How well do first-principles methods describe C5H7N3O2S (P21/c)?

Volume
- expt.: 10.78 Å³/atom (293 K, diffraction)
- calculated, r²SCAN+rVV10: 9.78 Å³/atom